Compound  Space group  Case  Method  Remark  Computed band gap [eV]  experimental value
Mg2YSiGe  Cmmm, No. 65  1/1 SL  PBEsol  -  0.00  -
AlB2-type HfB2  P6/mmm  -  TM  -  0.00  band gap 0 eV (a metal, no gap)
MgFePt2  Pmmm, No. 47  -  LDA  -  0.00  -
SnHgSe2  -  free-standing 2D crystal, two monolayers stacked with a 180° twist, selenium above tin  HSE06+D3(BJ)  -  0.24  -
Ti4NiPt  P4/mmm, No. 123  1/1 SL  EV93  -  0.00  -
SrZrAs2  P63/mmc  -  r2SCAN  -  0.00  -
CsRb3Pt2Bi4  Amm2, No. 38  -  PBE0  -  1.49  -
scheelite-type CaWO4  -  -  TPSSh  -  5.08  -
MgZnSn2Sb4  I-4, No. 82  1/1 SL  HSE06  -  0.66  -
Y4AlGaSn4  Pmmn, No. 59  2/2 SL  HSE06  -  0.00  -
CoAuCuIn  P42/mmc, No. 131  -  PBEsol+DMFT  not the ground state  0.00  -
YScN2  P4/mmm, No. 123  3/3 SL  GW (G0W0@HSE06)  -  1.11  -
BiSbTe2Se2  C2/m, No. 12  2/2 SL  HSE06  -  0.85  -
Ca3MgN  Pm-3m, No. 221  -  HSE06  -  0.00  -
HfZrTeSe  Pm  1 + 1 superlattice  MS-PBEl  -  0.00  -
GdRh3C  Pm-3m  -  r2SCAN  -  0.00  band gap 0 eV (metallic, no gap)
Ba2NiPtRu2Ge4  P-4m2  1 + 1 superlattice  PBEsol  -  0.00  -
LaAlTeSe  Pm  1 + 1 superlattice  TPSSh  -  0.84  -
MgHfZrIn  Pmma, No. 51  1/1 SL  HSE06  -  0.00  -
HfZrI4Cl2  Pm  2 + 2 superlattice  HSEsol  doubtful: the cells may differ in a second way, such as a distortion that only some of them made, so their differences needn't come from the stated change  0.53  -
BaCu2O2  I41/amd  -  PBEsol+D3  -  1.30  -
Zn2Cd2S2SeTe  P-4  2 + 2 superlattice  r2SCAN  -  1.50  -
anatase-type SnO2  I41/amd, No. 141  -  WC  -  1.50  SnO2 (P42/mnm): band gap 3.6 eV (300 K, optical)
Cu4InSb  F-43m  -  LAK  -  0.00  -